Volume: theory against experiment

CeB6 (Pm-3m)
- calculated, DFT-PBE: 9.971 Å³/atom
- calculated, vdW-DF-cx: 9.91 Å³/atom
- calculated, optB86b-vdW: 9.93 Å³/atom
- calculated, DFT (r2SCAN): 10.04 Å³/atom
- calculated, hybrid DFT (HSE06): 10.03 Å³/atom
- calculated, DFT-PBEsol: 9.774 Å³/atom
- calculated, r2SCANh: 10.08 Å³/atom
- calculated, DFT (LDA): 9.54 Å³/atom
- measured: 10.12 Å³/atom (165 K, diffraction)
- measured: 10.11 Å³/atom (100 K, diffraction)

C2H8Li2N8O8 (C2/c)
- calculated, r2SCAN+rVV10: 8.75 Å³/atom
- measured: 9.12 Å³/atom (153 K, diffraction)

C6H6MnO6S (Pnma)
- calculated, r2SCAN+rVV10: 10.81 Å³/atom
- measured: 11.22 Å³/atom (293 K, diffraction)

CaTeO3 (P21/c)
- calculated, DFT (r2SCAN): 17.09 Å³/atom
- calculated, r2SCAN+rVV10: 16.45 Å³/atom
- measured: 16.89 Å³/atom (diffraction)

TiFe6Ge6 (P6/mmm)
- calculated, MACE-MPA-0 (machine-learned potential): 13.49 Å³/atom
- calculated, DFT-PBE: 13.54 Å³/atom
- calculated, PET-OMat-S (machine-learned potential): 13.46 Å³/atom
- calculated, DFT (r2SCAN): 13.58 Å³/atom
- measured: 13.37 Å³/atom (diffraction)

C16H26FeSe2Si2 (P-1)
- calculated, r2SCAN+rVV10: 10.07 Å³/atom
- measured: 10.76 Å³/atom (200 K, diffraction)

C5H4O3 (P212121)
- calculated, r2SCAN+rVV10: 9.69 Å³/atom
- measured: 10.24 Å³/atom (100 K, diffraction)

GdRu3B2 (P6/mmm)
- calculated, DFT (r2SCAN): 13.16 Å³/atom
- calculated, DFT-PBE: 13.32 Å³/atom
- measured: 13.17 Å³/atom (diffraction)